First-principles data

We ran PBE on Ti3SiO8 (P2/m) (-2.4% biaxial strain in the (001) plane) (remark: doubtful) and found that its electron band mass is 1.01 m_e.
When ordered Ga₀.₅Al₀.₅N (P3m1) (-2.4% biaxial strain in the (0001) plane) is calculated with revPBE, the softest optical mode frequency at q = 0 (negative if unstable) is 173.4 1/cm.
When arsenolamprite (arsenic) is calculated with PBE+D3, the atomic volume is 23 A^3/atom. Measurements on it find a volume of 22.13 Å³/atom (diffraction).
We ran PBEsol on Co4NbZrSi4 (C2/m) and found that its ΔHf is -0.8 eV per atom.